Computed values

Crystal; Symmetry; Case; Theory; Result; measured
LiGd6ZnAl2; Cmm2, no. 35; -; GGA-PBE; "largest atomic moment 7.49 μB; magnetisation 2.07 T; size of the spin polarisation at Fermi level 7 %; lead of parallel spins over the best other order 21 meV per magnetic atom"; -
Li3Co4S8; P-3m1, no. 164; -; r2SCAN meta-GGA; formation energy -0.78 eV/atom; -
RbMn2P2H; C2/m, no. 12; -; r2SCAN meta-GGA; "spin polarisation of a current along its best direction 0.0 %; largest altermagnetic splitting 0.00 eV; mean altermagnetic splitting 0.000 eV"; -
In6W5O24; P2, no. 3; -; r2SCAN meta-GGA; magnetic moment 0.00 μB/atom; -
Ba2FeSnO6; P4mm, no. 99; -; r2SCAN meta-GGA; volume 13.3 Å³/atom; -
CoF3; Cmmm, no. 65; -; r2SCAN linear response, Monte Carlo; Néel temperature by linear response 607 K; CoF3 (rhombohedral): Néel temperature = 460 K (G-type)
3R-CuScO2; -; -; r2SCANh; theoretical band gap 3.28 eV; optical gap = 3.88 eV (3-layer polytype, powder, UV-vis absorption spectra)
Gd2YbMg2; I4/mmm, no. 139; -; GGA-PBE; formation energy -0.06 eV/atom; -
Mn3Rh4Bi; R-3m, no. 166; transition: Curie; PBE linear response; Curie-Weiss temperature by linear response 182 K; -
MnCrAsO6; P42nm; -; PBE+U; density 5.24 g/cm³; -
Li3BiF6; Pmn21; -; HSE06 hybrid DFT; theoretical band gap 6.45 eV; -
ZrMoPd6; P4/mmm, no. 123; -; r2SCAN meta-GGA; volume 15.5 Å³/atom; -
Fe2Zn; Fd-3m, no. 227; -; GGA-PBE; formation energy 0.17 eV/atom; -
CrNbF6; P-1, no. 2; -; r2SCAN+U; bulk modulus 15 GPa; -
MgMn(CO3)2; R-3; -; r2SCAN+U; formation energy -2.08 eV/atom; -
La3SmAl2; Pmc21; -; the Hubbard-I limit (on PBEsol, with multiplets scaled to measurement); "f ion's valence in the Hubbard-I limit 3; energy to bring an electron from the filled bands into the f shell, in the Hubbard-I limit 0.7 eV"; -
Fe4Ir4B; P4/mmm, no. 123; -; r2SCAN meta-GGA; "largest atomic moment 3.18 μB; magnetisation 0.00 T; size of the spin polarisation at Fermi level 0.0 %; lead of parallel spins over the best other order -87 meV per magnetic atom"; -
LiMn3C; Pm-3m, no. 221; -; r2SCAN meta-GGA; bulk modulus 87 GPa; -
FeGa2O4; I41/amd; -; r2SCAN+U+rVV10; theoretical least direct gap 1.54 eV; -
CuS; Pa-3; no spin; GGA-PBE; "density 4.90 g/cm³; cohesive energy 3.38 eV/atom"; CuS (P63/mmc): density = 4.6 g/cm³ (288 to 298 K), cohesive energy = 670.2 kJ/mol (298.15 K, atomisation enthalpy at 298 K)
Ta5W2Os2Cu; R-3m, no. 166; -; GGA-PBE; magnetic moment 0.00 μB/atom; -
NaScZrS4; P2_1/m, no. 11; -; r2SCAN meta-GGA; "density 2.99 g/cm³; energy above competing phases 0 meV/atom; cohesive energy 5.15 eV/atom"; -
CaCu5-type LaCo5; -; -; GGA-PBE; "density 8.25 g/cm³; energy above competing phases 41 meV/atom; cohesive energy 4.90 eV/atom; states at Fermi level 1.77 per eV per atom"; density = 7.983 g/cm³ (CaCu5 type, X-ray density)
KOH·2H2O; Amm2, no. 38; -; r2SCAN+rVV10; "density 1.58 g/cm³; energy above competing phases 33 meV/atom; cohesive energy 3.57 eV/atom"; -